Calculated properties

* Mg2CdZn3S6 (P3m1, no. 156): PBEsol density 3.582 g/cm3, mean nearest-neighbour distance 2.366 Å, unit-cell edge length a 3.905 Å, cell length c 19.29 Å, average distance from the S site to its 4 nearest neighbors 2.400 Å
* NaBiTi2O6 (P4mm), at 4 GPa: GW (G0W0 from PBE) theoretical Eg 3.92 eV [experiment: Bi0.5Na0.5TiO3 (rhombohedral perovskite, R3c) at ambient pressure: band gap = 3.07 eV (powder, UV-vis absorption)]
* half-Heusler MnCoTe: LDA atomic volume 15.8 Å³ per atom
* PdAu4Cu3Sn4 (C2/m, no. 12), -1.2% [001] uniaxial strain: r²SCAN+SOC DOS within ~0.4 eV of EF 0.318 states/eV per atom